DFT results

Cd$_{4}$MgSe$_{5}$ (R$\bar{3}$m) / PBEsol (remark: without LO-TO splitting) / highest-frequency Γ mode without LO–TO splitting: 265 cm-1
CsLiNiF6 (P312), on the lattice of CsLiPdF6 / PBEsol / lowest zone-center optical phonon frequency (negative if imaginary): 44.42 cm-1
calcium tungsten oxide (P2/c), +1.6% (100) biaxial strain / PBEsol / calculated E$_{gap}$: 3.41 eV
Ti$_{2}$HfN$_{3}$ (Immm) / HSE06 (remark: without LO-TO splitting) / highest-frequency Γ mode without LO–TO splitting: 597 cm-1
cerium dicarbide (I4/mmm) / HISS / DOS near E$_{F}$ (about ±0.2 eV): 0.492 states/eV per atom / mean Fermi speed: 4.776 10⁵ m/s
sulphur (P3$_{2}$21), uniaxially strained by -0.75% along [0001] / LDA (remark: doubtful: it relaxed to a cell whose proportions differ from the given one's by over 8%; without LO-TO splitting) / highest-frequency Γ mode without LO–TO splitting: 495 cm-1 [expt.: unstrained S (orthorhombic S8, Fddd): highest zone-centre phonon 470 cm⁻¹ (powder, Raman)]
CuAg$_{3}$Ge$_{2}$S$_{4}$Te$_{2}$ (P1) / PBEsol / bulk modulus B$_{0}$: 60 GPa
Ni$_{5}$SbTe$_{2}$ (I4/mmm), at p = 8 GPa / PBEsol+DMFT / largest long-lived d-shell local moment in the paramagnetic state: 0.077 μB / max. d-shell μ$_{inst}$: 0.968 μB / ratio of the quasiparticle effective mass to the band mass: 1.334